{"formula": "Pr4Cu4O11", "sg": "P2/m", "xc": "r²SCAN+U", "shear modulus [GPa]": 59, "Young's modulus [GPa]": 157}
{"formula": "Y2Th2N3", "sg": "R-3m", "xc": "r2SCAN", "shear modulus [GPa]": 54, "Young's modulus [GPa]": 141}
{"formula": "Ga8Au2Ca", "sg": "I4/mmm, tetragonal", "xc": "PBEsol", "shear modulus [GPa]": 19, "Young's modulus [GPa]": 51}
{"formula": "ordered Ta1.5Nb1.5VIr4Ge4", "sg": "Pmm2, orthorhombic", "xc": "r2SCAN", "shear modulus [GPa]": 82, "Young's modulus [GPa]": 217}
{"formula": "RbNbO3", "sg": "P4mm", "xc": "r2SCAN", "shear modulus [GPa]": 32, "Young's modulus [GPa]": 83}
{"formula": "AlYF6", "sg": "R-3, rhombohedral", "xc": "r2SCAN", "shear modulus [GPa]": 26, "Young's modulus [GPa]": 44}
{"formula": "Hf4Zn4Cd2Ba7O21", "sg": "I-4m2, tetragonal", "xc": "r2SCAN", "shear modulus [GPa]": 36, "Young's modulus [GPa]": 95}
{"formula": "Ta3GdO6", "sg": "P6322, hexagonal", "xc": "r2SCAN", "shear modulus [GPa]": 111, "Young's modulus [GPa]": 275}
{"formula": "Bi2Mg3", "sg": "Ia-3, cubic", "xc": "r2SCAN", "shear modulus [GPa]": 18, "Young's modulus [GPa]": 47, "experiment": "Bi2Mg3 (P-3m1): shear modulus 13.4 GPa (resonant ultrasound spectroscopy), Young's modulus 36 GPa (by resonant ultrasound spectroscopy)"}
{"formula": "CoGeTe", "sg": "P21/c, monoclinic", "xc": "r²SCAN+rVV10", "shear modulus [GPa]": 85, "Young's modulus [GPa]": 205}
{"formula": "CoTiB4", "sg": "Pbam, orthorhombic", "xc": "r2SCAN", "shear modulus [GPa]": 170, "Young's modulus [GPa]": 419}
{"formula": "Bi2CoMnO6", "sg": "C2/c", "xc": "r²SCAN+U", "shear modulus [GPa]": 64, "Young's modulus [GPa]": 165}
{"formula": "Zn3TeSe2", "sg": "Imm2, orthorhombic", "xc": "r2SCAN", "shear modulus [GPa]": 28, "Young's modulus [GPa]": 73}
{"formula": "GaZnLiAs2", "sg": "Fdd2, orthorhombic", "xc": "r2SCAN", "shear modulus [GPa]": 46, "Young's modulus [GPa]": 111}
{"formula": "LiHf2Ta3P6", "sg": "P63/mcm", "xc": "r2SCAN", "shear modulus [GPa]": 88, "Young's modulus [GPa]": 218}
{"formula": "ordered Ta0.75Nb0.25Tc", "sg": "Im-3m, cubic", "xc": "r2SCAN", "shear modulus [GPa]": 137, "Young's modulus [GPa]": 352}
{"formula": "Y2Ca2NaAsS4", "sg": "C2/m, monoclinic", "xc": "r²SCAN+rVV10", "shear modulus [GPa]": 44, "Young's modulus [GPa]": 107}
{"formula": "Sc2SeS2", "sg": "Immm, orthorhombic", "xc": "r²SCAN+rVV10", "shear modulus [GPa]": 39, "Young's modulus [GPa]": 97}
{"formula": "Rh2ZnO4", "sg": "Fd-3m, cubic", "xc": "r2SCAN", "shear modulus [GPa]": 63, "Young's modulus [GPa]": 171}
{"formula": "Zr3B4N", "sg": "P-6m2", "xc": "r2SCAN", "shear modulus [GPa]": 205, "Young's modulus [GPa]": 482}
{"formula": "NaSi2N3", "sg": "Cmc21, orthorhombic", "xc": "r²SCAN+rVV10", "shear modulus [GPa]": 125, "Young's modulus [GPa]": 310}
{"formula": "MgHf3S6", "sg": "C2/m", "xc": "r²SCAN+rVV10", "shear modulus [GPa]": 43, "Young's modulus [GPa]": 105}
{"formula": "V5C2", "sg": "C2/c, monoclinic", "xc": "r2SCAN", "shear modulus [GPa]": 127, "Young's modulus [GPa]": 329}
{"formula": "K3(O2)Br", "sg": "P4/mmm", "xc": "r²SCAN+rVV10", "shear modulus [GPa]": 14, "Young's modulus [GPa]": 36}
{"formula": "MgKPO4", "sg": "P21, monoclinic", "xc": "r2SCAN", "shear modulus [GPa]": 21, "Young's modulus [GPa]": 55}
{"formula": "AlZn2CuTe4", "sg": "I-4, tetragonal", "xc": "r2SCAN", "shear modulus [GPa]": 26, "Young's modulus [GPa]": 67}
{"formula": "AlOs3Sc2", "sg": "P63/mmc, hexagonal", "xc": "r2SCAN", "shear modulus [GPa]": 55, "Young's modulus [GPa]": 152}
{"formula": "Ni6Si2B", "sg": "P-62m, hexagonal", "xc": "r2SCAN", "shear modulus [GPa]": 87, "Young's modulus [GPa]": 233}
{"formula": "hexagonal TiZnO3", "xc": "r2SCAN", "shear modulus [GPa]": 63, "Young's modulus [GPa]": 170}
{"formula": "BeY2Si3", "sg": "P6/mmm, hexagonal", "xc": "r2SCAN", "shear modulus [GPa]": 78, "Young's modulus [GPa]": 185}
{"formula": "Ga3Co8Mn4Sc", "sg": "Pm-3m, cubic", "xc": "r2SCAN", "shear modulus [GPa]": 84, "Young's modulus [GPa]": 209}
{"formula": "Zr2InTe4", "sg": "P2/m, monoclinic", "xc": "r²SCAN+rVV10", "shear modulus [GPa]": 19, "Young's modulus [GPa]": 46}